{"compound": "Ag6AsPO8", "space_group": "P23", "system": "at p = 4 GPa", "method": "PBE+D3", "remark": "doubtful", "N(E) within ~0.4 eV of E_F [states/eV per atom]": 0.070}
{"compound": "Fe2PF", "space_group": "R-3m", "system": "on the lattice of Co2PF", "method": "GGA-PBEsol", "mean nearest-neighbour (NN) spacing [Å]": 2.231, "⟨d_NN⟩ (Fe site, 6-fold coordination) [Å]": 2.243}
{"compound": "tungsten molybdenum sulfide WMo3S8", "space_group": "Pmm2", "method": "GFN1-xTB (tight binding)", "remark": "doubtful: it relaxed to a cell whose proportions differ from the given one's by over 8%", "lowest optical-branch frequency at the BZ center (negative for an imaginary mode) [1/cm]": 21.82}
{"compound": "AlSe", "system": "sheet, -0.75% uniaxial strain along a shortest lattice vector", "method": "DFT-LDA", "electron effective mass [m0]": 0.35}
{"compound": "Sr2ZrRuO6", "space_group": "P4/mcc", "method": "DFT-LDA", "N(E) within ~0.4 eV of E_F [states/eV per atom]": 0.433, "max. atomic spin moment m_s [Bohr magnetons]": 0.002, "ΔE vs. I4/m order [meV atom⁻¹]": 25.97, "spin polarisation in the vicinity of the Fermi level [%]": -1.13}
{"compound": "lanthanum aluminum germanide LaAlGe", "space_group": "I41md", "system": "-0.75% [110] uniaxial strain", "method": "GGA-PBE", "volume per atom [Å³/atom]": 23.6, "lab value": "unstrained LaAlGe (I41md): volume 23.23 Å³/atom (diffraction)"}
{"compound": "scandium gallium aluminum oxide ScGa2AlO6", "space_group": "R3", "method": "r2SCAN meta-GGA", "compression modulus [GPa]": 219}
{"compound": "tantalum selenide TaSe2", "system": "ultrathin sheet, biaxial strain ε_∥ = +2%", "method": "r2SCAN meta-GGA", "N(E) within ~0.2 eV of E_F [states/eV per atom]": 0.806, "strain energy [meV atom⁻¹]": 11.95, "avg. in-plane σ_2D (tension > 0) [N/m]": 2.660}